{"formula": "Ti4FeP", "sg": "I422", "xc": "DFT-r2SCAN", "V/N [Å³/atom]": 14.8}
{"formula": "BeNi3", "sg": "#221", "xc": "DFT-r2SCAN", "modulus of rigidity [GPa]": 87, "Young's modulus E [GPa]": 228}
{"formula": "CaIrIn2", "sg": "Cmcm", "xc": "DFT-r2SCAN", "crystallographic density Dx [g/cm^3]": 8.57, "atomization energy per atom [eV per atom]": 4.06, "DOS at the Fermi level [per eV per atom]": 0.486}
{"formula": "CoGeV", "sg": "#216", "xc": "DFT-r2SCAN", "crystallographic density Dx [g/cm^3]": 7.41, "energy relative to competing phases [meV atom⁻¹]": -95, "atomization energy per atom [eV per atom]": 4.80}
{"formula": "actinium triiodide (AcI3)", "sg": "#176", "xc": "DFT-HSE06", "calculated smallest direct band-gap energy Eg,dir [eV]": 3.73}
{"formula": "Hg4OF2", "sg": "Fdd2", "xc": "r²SCAN with spin-orbit coupling", "VBM spin splitting (r2SCAN) [meV]": 5, "Rashba parameter at the VBM (r2SCAN) [eV Å]": 0.10, "r2SCAN share of the spin texture along one axis near the VBM [%]": 52, "overall proportion of VBM spin polarization along one axis from r2SCAN [%]": 52, "conduction-band-edge spin splitting calculated with r²SCAN [meV]": 1}
{"formula": "Li2PtBr6", "sg": "P-31m", "xc": "HSE06+D3", "magnetic moment per atom [μ_B/atom]": 0.00}
{"formula": "BiCl6Cr", "sg": "#163", "xc": "r²SCAN+rVV10", "largest atomic magnetic moment [Bohr magnetons]": 2.69, "magnetization [T]": 0.00, "lowest energy among non-FM spin configurations, referenced to FM [meV per magnetic atom]": -1}
{"formula": "potassium metaphosphate (KPO3)", "sg": "#36", "xc": "DFT-PBE", "calculated electronic band gap [eV]": 4.82}
{"formula": "natalyite (NaO6Si2V)", "xc": "r²SCAN+U", "maximum lattice strain upon complete sodium deintercalation [%]": 5.3}
{"formula": "Ba11Ta4V4O31", "sg": "R-3m", "xc": "DFT-r2SCAN", "magnetic moment per atom [μ_B/atom]": 0.00}
{"formula": "Ag3Ba2La2O8", "sg": "#139", "xc": "DFT-r2SCAN", "V/N [Å³/atom]": 16.0}
{"formula": "copper(III) fluoride (CuF3)", "sg": "#204", "xc": "DFT-r2SCAN", "V/N [Å³/atom]": 11.7}
{"formula": "CdNa2S4Sb", "sg": "#81", "xc": "DFT-r2SCAN", "formation enthalpy [eV per atom]": -0.74}
{"formula": "LaRuSiH", "sg": "P4/nmm", "xc": "DFT-r2SCAN", "B0 [GPa]": 90}
{"formula": "CoCl2", "sg": "P42/nmc", "xc": "r²SCAN+U+rVV10", "crystallographic density Dx [g/cm^3]": 3.03, "energy relative to competing phases [meV atom⁻¹]": 69, "observed": "CoCl2 (hexagonal, R-3m): density 3.356 g/cm³ (298 K)"}
{"formula": "As2O6Sr", "sg": "#162", "xc": "PBEsol, quasi-harmonic to first order", "average linear thermal expansion coefficient at 300 K (PBEsol) [10⁻⁶/K]": 6.1, "linear thermal expansivity α averaged from 300 K to 1000 K using the PBEsol functional [10⁻⁶/K]": 7.6, "PBEsol Grüneisen parameter γ at 300 K": 0.84, "(1/a)(da/dT) at 300 K from PBEsol [10⁻⁶/K]": 6.2, "PBEsol linear thermal expansion coefficient along the b axis at 300 K [10⁻⁶/K]": 6.2, "c-axis coefficient of thermal expansion αc at 300 K calculated with PBEsol [10⁻⁶/K]": 5.8}
{"formula": "ClLuS", "sg": "#186", "xc": "r²SCAN+rVV10", "crystallographic density Dx [g/cm^3]": 5.25, "energy relative to competing phases [meV atom⁻¹]": 94, "atomization energy per atom [eV per atom]": 5.37}
{"formula": "CrO6Rh2V", "sg": "#146", "xc": "DFT-r2SCAN", "formation enthalpy [eV per atom]": -1.72}
{"formula": "FeAsS", "sg": "P21/c", "xc": "DFT-r2SCAN", "crystallographic density Dx [g/cm^3]": 6.34, "energy relative to competing phases [meV atom⁻¹]": 5, "atomization energy per atom [eV per atom]": 3.86, "observed": "density 6.1 g/cm³ (arsenopyrite, specific gravity)"}
{"formula": "LiVN2", "sg": "P41212", "xc": "DFT-r2SCAN", "formation enthalpy [eV per atom]": -1.02}
{"formula": "KSe6Th2", "sg": "#71", "xc": "r²SCAN+rVV10", "V/N [Å³/atom]": 28.4}
{"formula": "silicon (Si)", "sg": "#180", "xc": "DFT-r2SCAN", "V/N [Å³/atom]": 18.0, "observed": "Si (Fd-3m): volume 20.02 Å³/atom (diffraction)"}
{"formula": "CLi2N2Zr2", "sg": "#166", "xc": "DFT-r2SCAN", "crystallographic density Dx [g/cm^3]": 5.10, "energy relative to competing phases [meV atom⁻¹]": 22, "atomization energy per atom [eV per atom]": 5.73}
{"formula": "Rb2FeF7", "sg": "I4/mmm", "xc": "r²SCAN+U", "crystallographic density Dx [g/cm^3]": 3.72, "energy relative to competing phases [meV atom⁻¹]": 62}
{"formula": "F3FeNiO", "sg": "#2", "xc": "r²SCAN+rVV10", "V/N [Å³/atom]": 10.7}
{"formula": "Cl6CoNiTl2", "sg": "#123", "case": "element: Co", "xc": "r²SCAN+U+V", "average linear-response Hubbard U (r2SCAN) [eV]": 6.20, "average intersite interaction V with the ligands from r2SCAN linear-response theory [eV]": 0.34}
{"formula": "AsBr2H", "sg": "#14", "xc": "r²SCAN+D4", "formation enthalpy [eV per atom]": -0.31}
{"formula": "Cs4CoO2Te", "sg": "Cmmm", "xc": "DFT-r2SCAN", "largest atomic magnetic moment [Bohr magnetons]": 2.19, "magnetization [T]": 0.00, "lowest energy among non-FM spin configurations, referenced to FM [meV per magnetic atom]": 0.0}
{"formula": "Rh3Tl", "sg": "Pm-3m", "xc": "DFT-r2SCAN", "formation enthalpy [eV per atom]": 0.16}
{"formula": "zinc blende manganese monoxide", "xc": "DFT-HSE06", "calculated smallest direct band-gap energy Eg,dir [eV]": 1.99, "crystallographic density Dx [g/cm^3]": 4.49, "observed": "MnO (Fm-3m): density 5.37 g/cm³ (296 K)"}
{"formula": "sodium nickelate (NaNiO2)", "sg": "#59", "xc": "r²SCAN+U", "formation enthalpy [eV per atom]": -1.35}